- AlBSb2 [P-4m2, no. 115]: r2SCAN formation energy 0.23 eV/atom
- Ti4GaSn [P-3m1, no. 164], periodic 2/2 multilayer: MACE-MPA-0 (machine-learned potential) K_0 134 GPa
- Hf4CN [I-4m2, no. 119]: PBEsol cell volume per atom 15.8 Å³/atom
- Y2MnNiO6 [P-6m2, no. 187], periodic 1/1 multilayer: PET-OMat-S (machine-learned potential) cell volume per atom 12.7 Å³/atom
- SiGeS4 [Pbcm, no. 57], periodic 2/2 multilayer: r²SCAN+D3(BJ) calculated density 2.528 g/cc, average nearest-neighbor distance 2.179 Å, a 11.43 Å, b 9.263 Å, lattice constant c 5.682 Å, mean bond length at the Si site for 4-fold coordination 2.143 Å
- TaNbW4 [Cmmm, no. 65], periodic 1/1 multilayer: r2SCAN formation energy -0.06 eV/atom
- PdCo4 [C2/m, no. 12]: MACE-MPA-0 (machine-learned potential) θ_D^el 456.0 K
- AlInN2 [Cm, no. 8]: PET-OMat-S (machine-learned potential) cell volume per atom 13.1 Å³/atom
- GeSiO4 [P21, no. 4]: PBEsol formation energy -2.25 eV/atom
- SnS2, two-dimensional crystal: HSE06 electron affinity χ 4.96 eV
- FeCoNi [Pmc21, no. 26], periodic 2/2 multilayer: PET-OMat-S (machine-learned potential) cell volume per atom 11.1 Å³/atom
- Hg2SeTe [P3m1, no. 156]: Stillinger-Weber (force field) cell volume per atom 30.8 Å³/atom
- AlFeCo2 [P4/mmm, no. 123]: LDA (remark: doubtful: it includes the strain energy of another functional's geometry) formation energy -0.31 eV/atom; vs expt.: AlFeCo2 (alloy, Pm-3m): formation enthalpy -90 kJ/mol, or -0.2332 eV/atom (298 K, high-temperature direct synthesis calorimetry)
- Ga4P3As [Amm2, no. 38]: PET-OMat-S (machine-learned potential) formation energy -0.39 eV/atom
- Mg2SnGeO6 [Cm, no. 8], periodic 1/1 multilayer: rigid-ion Morse (force field) cell volume per atom 11.9 Å³/atom
- Y2TaNbO8 [P-4m2, no. 115], periodic 2/2 multilayer: PBEsol calculated density 5.532 g/cc, average nearest-neighbor distance 2.007 Å, a 3.988 Å, lattice constant c 21.88 Å, mean bond length at the Nb site for 6-fold coordination 1.993 Å, mean bond length at the Ta site for 6-fold coordination 1.998 Å